Calculated properties

Na₂In₂GeS₆ in Cc, geometry: r2SCAN-rVV10 by B3LYP => calculated E_g 3.7 eV; vs lab value: band gap 3.17 eV (powder, 298 K, UV-vis diffuse reflectance)
BaAl₄Se₇ in Pc, geometry: r2SCAN-rVV10 by HSE06 with spin-orbit coupling => calculated E_g 3.3 eV
KAg₂SbS₃ in P1̄, structure relaxed at the r²SCAN level by HISS => calculated E_g 3.0 eV
cubic perovskite CsCaCl₃ in Pm3̄m by PBE0 => calculated E_g 7.4 eV
Ba₂V₂Te₂O₁₁ in P2₁/m by vdW-DF2 => calculated E_g 3.1 eV
Ga₄SnS₇ in Pc, structure relaxed at the r²SCAN level by G0W0 from HSE06 => calculated E_g 4.0 eV; vs lab value: band gap 3.1 eV
Tl4PbTe3 in I4/mcm by DFT-HSE06 => calculated E_g 0.4 eV; vs lab value: band gap 0.19 eV (tetragonal, single crystal, ellipsometry / UV-vis diffuse reflectance)
InBr in Cmcm by HSEsol => calculated E_g 1.2 eV; vs lab value: band gap 2.13 eV (an indirect exciton gap, at 2 K, by wavelength-modulated absorption, on a single crystal)
alpha-CuN₃ by LAK => calculated E_g 1.7 eV; vs lab value: band gap 4.17 eV
defect chalcopyrite HgGa2S4 in I-4 by r2SCANh => calculated E_g 2.7 eV; vs lab value: band gap 2.84 eV (defect chalcopyrite, 298 K)
iridarsenite (IrAs2) in P21/c by HSE06, corrected for spin-orbit coupling => calculated E_g 1.4 eV; vs lab value: optical gap 1.0 eV (arsenopyrite type, powder, 298 K, approximate value, diffuse reflectance)
Pr3Ga3Ge2O10S3 in P-62c by DFT-PBE (remark: 4f levels left out) => calculated E_g 3.0 eV
NaYbS2 in R-3m by r2SCAN+rVV10, corrected for spin-orbit coupling => calculated E_g 0.0 eV; vs lab value: band gap 2.7 eV (optical absorption)
Tl₂S in R3 by DFT-PBE => calculated E_g 0.6 eV; vs lab value: band gap 1.12 eV (anti-CdI2-type superstructure, optical absorption)
Pb₄Ga₄GeS₁₂ in P4̄2₁c, structure relaxed at the r²SCAN level by LAK => calculated E_g 3.0 eV; vs lab value: band gap 2.35 eV (optical spectrum)
Pb₂VO₂(SeO₃)₂Cl in P2₁, structure relaxed at the r²SCAN level by TASK => calculated E_g 1.9 eV; vs lab value: Pb2VO2(SeO3)2Cl (monoclinic): band gap 2.41 eV
triclinic Ag₂Mo₂O₇ by revPBE+D3 => calculated E_g 1.8 eV; vs lab value: band gap 2.63 eV (diffuse reflectance)
La10OSe14 in I41/acd, on the r2SCAN+rVV10 structure by DFT-HSE06 => calculated E_g 2.3 eV
Cs₂AgF₄ in Cmce, structure relaxed at the r²SCAN level by mTASK => calculated E_g 0.9 eV; vs lab value: Cs2AgF4 (phase not stated): optical gap 2.2 eV (charge-transfer absorption, optical absorption)
Na₂In₂GeSe₆ in Cc, geometry: r2SCAN-rVV10 by r2SCAN+rVV10's gap plus its shift to 300 K, by r2SCAN's harmonic phonons, and in part a learned potential's expansion of a structure that it relaxed and DFT didn't => calculated E_g 1.5 eV; vs lab value: band gap 2.47 eV (powder, UV-vis-NIR diffuse reflectance)
CsYZnSe₃ in Cmcm, geometry: r2SCAN-rVV10 by QSGW with the vertex => calculated E_g 4.1 eV; vs lab value: band gap 2.41 eV ((010) face, optical)
YCd4O(BO3)3 in Cm by DFT-r2SCAN => calculated E_g 2.7 eV
BiCdO₂Cl in P2₁/m, geometry: r2SCAN-rVV10 by PBE0 => calculated E_g 4.9 eV
alpha-Na₂B₄O₇ by DFT (LDA) => calculated E_g 4.6 eV